Computed values

crystal, space group, system, theory, remark, result, experimental value
Ta3Nb3Ru2C4, P-3m1, "under uniaxial strain of +2% in the [1-100] direction, other dimensions fixed", MACE-MPA-0 (machine-learned potential), -, strain energy 6.754 meV/atom; uniaxial stress (tension positive) 8.142 GPa, -
GaInSb2, C2/m, -, PET-OMAD-S (machine-learned potential), -, volume per atom 24.7 Å^3/atom, -
Ti2TaAlRu4, P4/mmm, -, PET-OMat-S (machine-learned potential), -, bulk modulus 211 GPa, -
MoSTe, R3m, -, HSE06@PBE, -, calculated band-gap energy 0.75 eV, -
InSc3O6, R3, -, SevenNet-l3i5+D3(BJ) (machine-learned potential), -, bulk modulus 173 GPa, -
Li4AgInGe2, R-3m, -, TPSS, doubtful: it includes the strain energy of another functional's geometry, formation energy -0.24 eV/atom, -
D022-TiGa3, -, in the TiAl3 lattice, DFT-PBEsol, -, in-plane ρ0 × λ (⊥ c) 14.05 10⁻¹⁶ Ω m²; c-axis resistivity scaling figure of merit (ρ0λ) 14.51 10⁻¹⁶ Ω m², -
Co2RhNiP2, P-62m, "under uniaxial strain of +2% in the [0001] direction, other dimensions fixed", DFT-PBE, -, avg. NN distance rNN 2.278 Å; smallest first-neighbour distance of rhodium 2.226 Å; d_max from Rh to its first coordination shell 2.404 Å, -
MnAg, Pm-3m, -, SevenNet-0 (machine-learned potential), not the ground state, volume per atom 16.9 Å^3/atom, -
Pb2ZrTiO6, Fm-3m, -, DFT-PBEsol, -, orientationally averaged effective hole mass (harmonic average) 0.437 m_e, -
Ga5P4As, I-4, -, PBE+D3, -, calculated band-gap energy 1.43 eV, "Ga5P4As (alloy, F-43m): band gap 2.2 eV (300 K)"
HfZrO4, R-3m, -, LAK, doubtful: it includes the strain energy of another functional's geometry, formation energy -3.81 eV/atom, -
Mn2GaP3, P-6m2, at 9 gigapascals, DFT-PBEsol, -, calculated band-gap energy 0.00 eV, -
Pt3Cu3SnSb, Pmm2, -, DFT-PBEsol, -, volume per atom 15.4 Å^3/atom, -
RuCoNi2Al4, R-3m, -, WC, -, magnetization M 0.14 μ_B/atom, -
MoIrSi, F-43m, -, DFT (r2SCAN), without LO-TO splitting, highest phonon wavenumber at q = 0 (without LO–TO splitting) 291 cm^-1, -
SnWO5, I4mm, -, DFT-PBEsol, doubtful, orientationally averaged effective hole mass (harmonic average) 1.504 m_e, -
Fe2AgCo, Cmmm, -, DFT-PBE, -, average DOS within approximately ±0.2 eV of the Fermi level 0.538 states/eV per atom; spin polarisation of the electronic states near the Fermi level -45.18 %; largest atomic spin magnetic moment 2.755 μ_B, -
Cr3Si-type Nb3Pt, -, (111) in-plane biaxial strain of -1.5%, DFT-PBEsol, -, average DOS within approximately ±0.2 eV of the Fermi level 1.174 states/eV per atom; strain energy 6.877 meV/atom; mean in-plane stress σ∥ (positive = tensile) -4.400 GPa, -
LuSc5Ta2O14, C2, -, DFT-PBEsol, -, volume per atom 11.6 Å^3/atom, -
cubic BaTiO3, -, (001) in-plane biaxial strain of +1%, PET-OMAD-S (machine-learned potential), -, strain energy 2.463 meV/atom; mean in-plane stress σ∥ (positive = tensile) 3.099 GPa, -
CuGaOTe, P3m1, at 1.5 gigapascals, DFT-PBEsol, -, average DOS within approximately ±0.2 eV of the Fermi level 0.486 states/eV per atom; mean Fermi speed 4.457 10⁵ m/s, -
BaHgO2, R-3m, -, AM05, -, volume per atom 24.3 Å^3/atom, BaHgO2 (P6322): volume 20.59 Å³/atom (diffraction)
As4S3Te3, C2/m, -, r2SCAN+D3(BJ), -, mean distance between the As site and its first-shell neighbors 2.664 Å, -
WPt3, I4/mmm, (001) in-plane biaxial strain of -0.75%, PW91, -, average DOS within approximately ±0.2 eV of the Fermi level 0.686 states/eV per atom; mean Fermi speed 4.381 10⁵ m/s, -
PbZrO3, Amm2, "under biaxial strain of +2% in the (001) plane, other dimensions fixed", DFT-PBE, -, calculated band-gap energy 2.69 eV, -
WTe2, -, "two-dimensional crystal, uniaxially strained in-plane by +4%, normal to a shortest lattice vector, remaining dimensions unchanged", DFT-PBE, -, "average DOS within approximately ±0.2 eV of the Fermi level 0.197 states/eV per atom; in-plane uniaxial stress (+ tensile, − compressive) 4.176 N/m", -
Sb2Te3, R-3m, (0001) in-plane biaxial strain of -3%, PET-MAD-S 1.6+D3(BJ) (machine-learned potential), -, strain energy 12.55 meV/atom; mean in-plane stress σ∥ (positive = tensile) -2.126 GPa, -
CuH, P6_3mc, (10-10) in-plane biaxial strain of -2%, DFT-PBEsol, -, volume per atom 7.7 Å^3/atom, unstrained CuH (P63mc): volume 8.36 Å³/atom (diffraction)
Sc4InN5, I4/mmm, "ε_[110] = +2%, uniaxial", DFT-PBEsol, -, strain energy 4.272 meV/atom; uniaxial stress (tension positive) 5.929 GPa, -
SrLuCuS3, Cmcm, (001) in-plane biaxial strain of +3%, DFT-PBE, -, calculated band-gap energy 1.42 eV, -
SnC5Si2, P3m1, -, GFN1-xTB (tight binding), -, calculated band-gap energy 0.00 eV, -